Simulation summary

formula; space group; case; method; remark; computed energy gap [eV]; measured
AsNa6PS4Se4; P1, No. 1; +1% biaxial strain in the (001) plane, other dimensions held; PBE+D3(BJ); -; 1.05; -
AlGa3O6; R3, No. 146; +2% biaxial strain in the (0001) plane, other dimensions held; HSE06@PBE; -; 4.17; Al0.5Ga1.5O3 (alloy, monoclinic beta, C2/m): band gap 5.15 eV (film, XPS energy loss onset)
OSTa; Pmn21, No. 31; -; DFT (LDA); -; 0.00; -
m-lanthanum niobate; -; +1% biaxial strain in the (010) plane; HSE06@PBE; -; 5.61; unstrained LaNbO4 (monoclinic fergusonite, C2/c): band gap 4.35 eV (powder, UV-vis diffuse reflectance)
InGa3Te4; P3m1; -; HSE06@PBE; -; 0.63; -
HgO2Zn; P3m1, No. 156; -; DFT-HSE06; -; 0.36; -
MgO2Zn; P3m1, No. 156; -; DFT-PBEsol; -; 1.73; Mg0.5Zn0.5O (alloy): band gap 4.5 eV (film)
1T-SnSe2; P-3m1; -; B3PW91; -; 1.33; band gap 1.03 eV (CdI2 type, single crystal, 77 K, indirect, forbidden transitions, phonon energy ignored, optical absorption edge)
monoclinic HfO2; P21/c; -; HSE06@PBE; -; 5.91; band gap 5.8 eV (monoclinic)
CoCl2; -; sheet, +0.75% uniaxial strain along a shortest lattice vector; HSE03; -; 3.60; -
Cd2Cl3Hg2I5; Pmm2, No. 25; +3% biaxial strain in the (001) plane; PBE+D3(BJ); -; 1.14; -
Ge3LiSr2; Pnnm, No. 58; -; DFT-PBE; -; 0.00; -
HZO; Pc, No. 7; -; PBE0@PBE; -; 6.43; -
molybdenum ditelluride; -; free-standing 2D crystal; DFT-HSE06; -; 1.55; -
CsSe6Te2; R-3m, No. 166; -; AM05; -; 0.00; -
CuGaOSe; R3m, No. 160; at 3 GPa; DFT-PBEsol; -; 0.00; -
Hg2SeTe; R3m; -; B3LYP; doubtful: the k-mesh, or the interpolation on it, may be too coarse; 0.35; -
N4NbSc2Ta; P-6m2, No. 187; P-6m2 order with 40% unlike pairs; RPBE; -; 0.00; -
Al5As2P2Sb; R3m, No. 160; -; DFT (LDA); -; 0.16; -
wurtzite aluminum arsenide; P63mc, No. 186; +3% biaxial strain in the (0001) plane; GW (G0W0 from LDA); -; 1.58; unstrained AlAs (F-43m): band gap 2.2 eV (0 K)
Ge4SSe2Te; Pm, No. 6; +1% biaxial strain in the (001) plane, other dimensions held; HSE06@PBE; -; 1.17; -
AuTh; Cmcm, No. 63; +1% biaxial strain in the (001) plane; DFT-PBEsol; -; 0.00; -
O6Sn2TiZr; Pmm2, No. 25; -; GLLB-SC; -; 2.89; -
SSeZn2; P3m1, No. 156; -; HSE06@PBE; -; 2.60; -
Al2As2GaP; P3m1, No. 156; -; DFT-PBE; -; 1.22; -
Ga2SSe; P-6m2, No. 187; -; GW (G0W0 from PBE); -; 2.06; -
S4SnTi; -; free-standing 2D crystal, +2.4% biaxial strain in its plane; HSEsol; -; 0.87; -
BeP2SSc2; P-6m2, No. 187; -; DFT-HSE06; -; 1.20; -
HfSSe; P3m1, No. 156; -3.6% biaxial strain in the (0001) plane; r2SCAN+rVV10; -; 0.22; -
Cu; Fm-3m; -; WC; -; 0.00; band gap 0 eV (a metal, no gap)
galena (lead sulfide); -; +3.6% uniaxial strain along [111], other dimensions held; GW (G0W0 from PBE); -; 0.72; unstrained PbS (NaCl type, Fm-3m): band gap 0.42 eV (300 K, direct)
α-quartz silica; P3221, No. 154; -1% biaxial strain in the (0001) plane; HSE06@PBE; -; 7.73; unstrained SiO2 (hexagonal, P3121): band gap 8.9 eV (direct)